Computed values

Crystal	Space group	Case	observed	Functional	Remark	Result
monoclinic BaGeAs2O8	C2/m	ε_biax = -0.8% in the (001) plane	-	HSE12	-	computed smallest direct gap 5.661 eV; median energy of the optical transitions 12.97 eV
monoclinic Co10CuRu	Cm	-	-	r²SCAN	doubtful: it includes the strain energy of another functional's geometry	formation energy 0.10 eV per atom
monoclinic ordered Cd0.6Zn0.4Te	Cm	ε_biax = -1.6% in the (100) plane	Cd0.6Zn0.4Te (alloy, F-43m): band gap 1.84 eV (film, 4.5 K, exciton photoluminescence plus binding energy)	HSE	doubtful: the k-mesh, or the interpolation on it, may be too coarse	computed smallest direct gap 1.725 eV
TiSeO	P31	on the lattice of GeSeO	-	HSE	-	computed smallest direct gap 2.263 eV; hole mass (harmonic mean over directions) 0.990 m_e
α-TeVO4	P21/c	(100) in-plane biaxial strain of +1.5%, no out-of-plane cell relaxation	-	HSEsol	-	computed band gap 2.48 eV
tetragonal La2PdZnSb2O2	P-4m2	-	-	LAK	-	computed band gap 0.00 eV
monoclinic V2Nb2O7	C2/m	-	-	PET-OMat-S (machine-learned potential)	-	volume 14.7 Å³ per atom
triclinic VSeSN3Cl2	P-1	-	-	LAK	doubtful: it includes the strain energy of another functional's geometry	formation energy -0.36 eV per atom
trigonal ordered Sn0.5Si0.375Ge0.125	P3m1	ε_biax = +0.75% in the (0001) plane	-	GFN1-xTB (tight binding)	-	energy relative to the unstrained cell 1.107 meV/atom; mean in-plane stress, positive in tension 0.857 GPa
PtCu	Pmmn	-	PtCu (R-3m): Debye temperature 314 K (from the low-temperature heat capacity, on a sample with 50.44 at.% Pt)	PET-OMAD-S (machine-learned potential)	-	shear modulus (Hill average) 61.54 GPa; Young's modulus (Hill average) 167.7 GPa; Poisson's ratio (Hill average) 0.363; longitudinal speed of sound in a polycrystal 4.237 km/s; transverse speed of sound in a polycrystal 1.965 km/s; elastic Debye temperature 276.9 K
tetragonal MgHfPtZn	P42/mmc	(001) in-plane biaxial strain of +3.6%, no out-of-plane cell relaxation	-	PET-OMAD-S (machine-learned potential)	-	energy relative to the unstrained cell 33.64 meV/atom; mean in-plane stress, positive in tension 8.300 GPa
Ac2HfN2O2	I4/mmm	-	-	GGA-PBEsol	-	lowest optical phonon at the zone centre (negative if imaginary) -43.90 cm⁻¹; reflectance at 589 nm 21.69 %; refractive index at 589 nm 2.739; extinction coefficient at 589 nm 0.104; refractive index at 193 nm 2.600; extinction coefficient at 193 nm 1.738
tetragonal BaTiO3	P4mm	-2.4% uniaxial strain along [110]	-	GGA-PBEsol	-	energy relative to the unstrained cell 6.559 meV/atom; uniaxial stress, positive in tension -6.791 GPa
NiPtBi3	P21/m	-	-	HSE12s	-	density of states within about 0.2 eV of the Fermi level 0.426 states/eV per atom
tetragonal Cs3Ag2I	P4/mmm	-	-	vdW-DF2	doubtful	electron effective mass 0.37 electron masses
triclinic C6H6AlIO2	P-1	-	-	r2SCAN+D3(BJ)	doubtful: the cell isn't fully relaxed	volume 12.1 Å³ per atom
cubic CaTcF6	Fm-3m	-	-	r²SCAN	-	formation energy -2.90 eV per atom
orthorhombic Ta7W	Cmmm	ε_[100] = +2%, uniaxial	-	OFR2	-	density of states within about 0.2 eV of the Fermi level 1.234 states/eV per atom
tetragonal calcium thioaluminate	I422	ε_[100] = +0.8%, uniaxial	-	GGA-PBEsol	without LO-TO splitting	highest zone-center phonon 508 cm⁻¹
orthorhombic TiRuSi	Pnma	+2% strain along the [010] axis, no transverse cell relaxation	-	r2SCAN+D3(BJ)	doubtful: the average over energy may be far from the value at the Fermi level itself, and can even change the other way	density of states within about 0.4 eV of the Fermi level 0.426 states/eV per atom
tetragonal Y2RuPt3Si4	P-4m2	-	-	r2SCAN+rVV10	-	density of states within about 0.2 eV of the Fermi level 0.284 states/eV per atom
Fe6InSi	R-3m	-	-	LDA	-	largest spin moment on one atom 2.480 μB
cubic Ti6PdPt	Pm-3	-	-	EAM (force field)	-	shear modulus (Hill average) 26.31 GPa; Young's modulus (Hill average) 73.86 GPa; elastic constant C11 235.3 GPa; elastic constant C12 73.94 GPa; elastic constant C44 9.48 GPa; Poisson's ratio (Hill average) 0.404
tetragonal NaCuHgSiS4	I-4	-	-	HSE	-	computed smallest direct gap 1.979 eV
monoclinic CCl3F3Ge	C2/m	ε_[100] = +2%, uniaxial	-	HSE06+D3	-	lattice constant a 12.38 Å; lattice constant b 9.363 Å; lattice constant c 6.396 Å; density 2.223 g/cm³; mean distance to the nearest neighbour 1.713 Å; shortest distance from F to its first shell of neighbours 1.341 Å
monoclinic In4AlN3As2	Cm	-	-	HLE17	-	density of states within about 0.2 eV of the Fermi level 0.070 states/eV per atom
trigonal ordered Hg0.75Zn0.25S0.5Te0.5	P3m1	-	-	Stillinger-Weber (force field)	-	shear modulus (Hill average) 18.58 GPa; Young's modulus (Hill average) 50.14 GPa; elastic constant C11 77.02 GPa; elastic constant C12 43.15 GPa; elastic constant C13 42.05 GPa; elastic constant C33 91.91 GPa
tetragonal EuNiSnGe2	I4mm	-	-	GGA-PBEsol	-	magnetic moment 1.36 μB per atom
Ca2MgO3	Immm	-	-	r2SCAN+D3(BJ)	-	volume 12.2 Å³ per atom
tetragonal InAg2Sb	P4/mmm	-	-	HSE	-	density of states within about 0.2 eV of the Fermi level 0.372 states/eV per atom; mean Fermi velocity 9.884 10⁵ m/s
hexagonal AsS2	P63/mmc	-	-	r2SCAN+D3(BJ)	-	formation energy 0.26 eV per atom
tetragonal VNi	P4/mmm	ε_[001] = +1%, uniaxial	-	r²SCAN	-	computed band gap 0.00 eV